Calculated properties

Within G0W0 with spin-orbit coupling, ZnInAsTe [R3m, #160] is found to have a calculated bandgap energy of 0.94 eV. Within HSE06, Tl₃BiTe [P2₁/m, #11] is found to have a calculated bandgap energy of 0.00 eV. Within HSE06, Ag₂SnCl₆ [Pnnm, #58] is found to have a calculated bandgap energy of 2.85 eV. Within r2SCAN, CaCo₂Ga₃ [Cmcm, #63] is found to have a calculated bandgap energy of 0.00 eV. Within HSE06, pyrochlore La2Ti2O7 [Fd-3m] is found to have a calculated bandgap energy of 4.43 eV. In the lab, La2Ti2O7 (P21) shows an optical gap of 4.0 eV. Within HSE06, In2F3 [P21/c] is found to have a calculated bandgap energy of 2.16 eV. Within HSE06, BeGeN2 [Pna21] is found to have a calculated bandgap energy of 5.10 eV. Experiment gives BeGeN2 (Pmc21) a band gap of 4.9 eV (powder, diffuse reflectance). Within DD-RSH-CAM with spin-orbit coupling, CuPt-ordered Ga₀.₅Al₀.₅As is found to have a calculated bandgap energy of 1.81 eV. GaMoO₄ [I4₁md, #109] was studied in r2SCANh, where its calculated bandgap energy equals 2.03 eV. Li₃LaAs₂ [P-3m1, #164] (start: HSE06) was studied in G₀W₀@HSE06 with spin-orbit coupling, where its calculated bandgap energy equals 0.96 eV. Within HSE06, CaBr₄ [C2/m, #12] is found to have a calculated bandgap energy of 3.16 eV. CuScTe2 [R3m] was studied in HSE06, where its calculated bandgap energy equals 0.75 eV. ilmenite-type sodium bismuthate(V) was studied in DD-RSH-CAM with spin-orbit coupling, where its calculated bandgap energy equals 3.87 eV. Experiment gives it a band gap of 2.6 eV. ZnTiNb₂O₈ [P2, #3] was studied in HSE06, where its calculated bandgap energy equals 4.17 eV. Cs₂MgSnTe₄ [I-42m, #121] was studied in HSE06, where its calculated bandgap energy equals 1.84 eV. Within DD-RSH-CAM, rutile (titania) is found to have a calculated bandgap energy of 4.06 eV. When it is measured, the band gap is 3.0 eV (rutile, bulk).